Computed values

| Formula | Symmetry | System | Functional | Cell volume per atom [Å^3/atom] | lab value |
|---|---|---|---|---|---|
| Zr3Cu2P4 | R-3m | - | DFT (r2SCAN) | 16.8 | - |
| Ta2Zn2O7 | C2/m | - | r²SCAN+rVV10 | 13.3 | - |
| Mn2Sr3O8 | R-3m | - | r²SCAN+rVV10 | 13.5 | - |
| Al2TeSe2 | I41md | - | r²SCAN+rVV10 | 28.2 | - |
| Al2ZnNb | I-4m2 | - | DFT (r2SCAN) | 15.6 | - |
| Ga2FeGe | P42nm | - | r²SCAN+rVV10 | 15.3 | - |
| ZrMo7N8 | P3m1 | - | DFT (r2SCAN) | 10.3 | - |
| T12-Ge | - | - | r²SCAN+rVV10 | 23.2 | Ge (Fd-3m): volume = 22.63 Å³/atom (298 K, diffraction) |
| Ba3Ir2O9 | P-3m1 | - | hybrid DFT (HSE06) | 14.6 | - |
| WAlO4 | P-421m | - | r²SCAN+U | 10.0 | WAlO4 (C2/m): volume = 9.78 Å³/atom (diffraction) |
| B2 AlIr | - | - | DFT (r2SCAN) | 13.4 | - |
| Os2CeB2 | Fddd | - | DFT (r2SCAN) | 14.9 | - |
| WTi19Li9Na2B48 | P6/mmm | - | DFT (r2SCAN) | 10.1 | - |
| W17MnS36 | Amm2 | - | r²SCAN+rVV10 | 18.1 | - |
| LiNa3P2O7 | C2221 | - | r²SCAN+rVV10 | 11.5 | - |
| CuSi2O5 | Pbam | - | r²SCAN+U+rVV10 | 11.6 | - |
| VZr6GdO16 | P1 | - | DFT (r2SCAN) | 11.9 | - |
| As2Se3 | P21212 | - | r²SCAN+D4 | 28.7 | As2Se3 (P21/c): volume = 25.62 Å³/atom (diffraction) |
| MoNiPd | Pmmn | - | DFT (r2SCAN) | 13.5 | - |
| Mg2Mo3O8 | P63mc | - | hybrid DFT (HSE06) | 10.9 | volume = 10.93 Å³/atom (293 K, diffraction) |
| AlTi3H | Pm-3m | - | DFT (r2SCAN) | 13.4 | - |
| W3Hf5O19 | P-1 | - | DFT (r2SCAN) | 12.0 | - |
| Ta3BiTe5 | Cm | - | r²SCAN+D4 | 27.0 | - |
| Cu2MgGeO4 | Pc | - | DFT (r2SCAN) | 11.8 | - |
| Au2Zr2N | P-3m1 | - | DFT (r2SCAN) | 17.0 | - |
| Ti3MgLi2O8 | P213 | - | DFT (r2SCAN) | 10.4 | - |
| CoMn3Ti2 | P63/mmc | spin polarization neglected | DFT (r2SCAN) | 12.2 | - |
| Cd6Te5S | P3m1 | - | r²SCAN+rVV10 | 32.9 | - |
| ZrSi | Cmmm | - | DFT (r2SCAN) | 18.0 | ZrSi (Cmcm): volume = 17.49 Å³/atom (diffraction) |
| NiCo2Y2Si | Cmcm | - | DFT (r2SCAN) | 15.6 | - |
| Sr2BN2F | Pnma | - | DFT (r2SCAN) | 16.6 | volume = 16.40 Å³/atom (diffraction) |
| Hg2CaO2 | C2/m | - | DFT (r2SCAN) | 18.4 | - |